Calculated properties

When indium aluminum oxide (InAlO$_{3}$) in R32 is calculated with GW (G0W0@PBE), the calculated minimum vertical band gap is 4.618 eV.

We ran revTPSS on ordered Si$_{0.5}$Ge$_{0.5}$ in Cm (+1.5% strain applied along the [100] axis) and found that its calculated minimum vertical band gap is 0.232 eV.

We ran GW (G0W0@PBEsol) on ordered Mg$_{0.25}$Zn$_{0.75}$O in P3m1 and found that its calculated minimum vertical band gap is 2.536 eV. Experimentally, Mg0.25Zn0.75O (alloy, wurtzite, P63mc) has a band gap of 3.8 eV (film, 300 K, optical absorption).

We ran PBE0 on ordered AlP$_{0.5}$As$_{0.5}$ in R3m (cell parameters taken from Ga$_{2}$PAs) and found that its calculated minimum vertical band gap is 3.616 eV.

When M'-type lutetium tantalate (at 5 GPa) is calculated with HSE06@PBE, the calculated minimum vertical band gap is 6.284 eV.

When Zn$_{6}$S$_{5}$Se in P3m1 (+1.5% equibiaxial strain in (0001), other strain components zero) is calculated with HSE06@PBE, the calculated minimum vertical band gap is 2.649 eV.

When AlP (aluminum phosphide) in F$\bar{4}$3m (cell parameters taken from AlAs) is calculated with PBE+D3(BJ), the calculated minimum vertical band gap is 2.354 eV. As measured, unstrained AlP (zincblende, F-43m) has a smallest direct gap of 3.62 eV (298 K).

When ordered Sn$_{0.25}$Ge$_{0.25}$Si$_{0.5}$O$_{2}$ in P2/m (+3% strain applied along the [010] axis) is calculated with DFT (PBEsol), the calculated minimum vertical band gap is 1.885 eV.

When GeZnO$_{2}$ in Pmn2$_{1}$ is calculated with r2SCAN meta-GGA, the calculated minimum vertical band gap is 2.356 eV.

When Cd$_{2}$PI in P3m1 is calculated with DFT (PBEsol) (remark: doubtful: the gap is so narrow that the bands may be crossed or inverted), the calculated minimum vertical band gap is 0.050 eV.

We ran DFT (PBE) on ordered Cd$_{0.5}$Zn$_{0.5}$S$_{0.125}$Te$_{0.875}$ in Cm (ε$_{biax}$ = +2% in the (100) plane) and found that its calculated minimum vertical band gap is 0.461 eV.

We ran DFT-LDA on HfSiN2O in Cm and found that its calculated minimum vertical band gap is 2.921 eV.

We ran DFT-LDA on lead zirconium tin oxide (Pb$_{2}$ZrSnO$_{6}$) in R3m (at 7.5 GPa) and found that its calculated minimum vertical band gap is 2.884 eV.

We ran HSE06@PBE on ordered GaP$_{0.5}$As$_{0.5}$ in Cm (+3% strain applied along the [100] axis) and found that its calculated minimum vertical band gap is 1.651 eV. When GaP0.5As0.5 (alloy, F-43m) is measured, the smallest direct gap is 2.04 eV (polycrystal, 1e+17 carriers per cm³, 300 K, electroreflectance).

We ran HSE06@PBE on spinel ZnIn2O4 in Fd-3m (-2.4% uniaxial strain along [001]) and found that its calculated minimum vertical band gap is 2.654 eV.

When ordered LaCl$_{1.5}$I$_{1.5}$ in Amm2 is calculated with HSEsol, the calculated minimum vertical band gap is 2.710 eV.

When lanthanum yttrium gallium oxide (LaYGa$_{2}$O$_{6}$) in P4/mmm (at 6 GPa) is calculated with r2SCAN meta-GGA, the calculated minimum vertical band gap is 4.095 eV.

When magnesium cadmium calcium telluride (Mg$_{2}$CdCaTe$_{4}$) in Cm is calculated with r2SCAN meta-GGA, the calculated minimum vertical band gap is 2.287 eV.

When ordered MoSe$_{0.5}$S$_{1.5}$ in P3m1 (+1.6% equibiaxial strain in (0001), other strain components zero) is calculated with rev-vdW-DF2, the calculated minimum vertical band gap is 1.107 eV.

We ran GW (G0W0@PBE) on TlBr (thallium bromide) in F$\bar{4}$3m (cell parameters taken from TlCl) and found that its calculated minimum vertical band gap is 4.518 eV. In experiments on unstrained TlBr (Pm-3m), the smallest direct gap is 3.05 eV (optical).

We ran PW91 on Mg6S3SeTe2 in P3m1 and found that its calculated minimum vertical band gap is 1.488 eV.

When a two-dimensional structure of ordered MoSe$_{0.5}$Te$_{1.5}$ (uniaxial Δa/a$_{0}$ = -0.5%, with a the shortest lattice vector) is calculated with DFT (PBE), the calculated minimum vertical band gap is 1.153 eV.

We ran mBJ on brannerite-type zinc metavanadate in C2/m (ε$_{biax}$ = -2.4% in the (001) plane) and found that its calculated minimum vertical band gap is 2.828 eV. When unstrained ZnV2O6 (C2/m) is measured, the smallest direct gap is 2.6 eV (powder, diffuse reflectance).

When ordered Hf$_{0.5}$Zr$_{0.5}$O$_{2}$ in P$\bar{4}$m2 (ε$_{biax}$ = +0.5% in the (110) plane) is calculated with GW (G0W0@PBE), the calculated minimum vertical band gap is 5.881 eV.

When a two-dimensional structure of GaS (gallium(II) sulfide) (uniaxially strained in-plane by +6%, normal to a shortest lattice vector) is calculated with PBE0@PBE, the calculated minimum vertical band gap is 3.380 eV.

When MoSSe in P3m1 (+0.5% biaxial strain in the (0001) plane) is calculated with DFT-LDA, the calculated minimum vertical band gap is 0.703 eV.

We ran HSE06@PBE on rock-salt calcium telluride (-1% strain applied along the [001] axis) and found that its calculated minimum vertical band gap is 3.524 eV.

When Pb2HfTiO6 in Amm2 is calculated with DFT (PBE), the calculated minimum vertical band gap is 2.353 eV.

When RuO4 in C2/c (at 6 GPa) is calculated with DFT-LDA, the calculated minimum vertical band gap is 2.181 eV.

We ran PBE0 on Ge$_{3}$C$_{5}$ in P$\bar{4}$3m and found that its calculated minimum vertical band gap is 3.125 eV.

When cadmium magnesium oxide (CdMg$_{5}$O$_{6}$) in P3m1 (at 8 GPa) is calculated with HSE06@PBE, the calculated minimum vertical band gap is 2.648 eV.

When HgMg4S3Se2 in R3m is calculated with HSE06 hybrid DFT, the calculated minimum vertical band gap is 1.808 eV.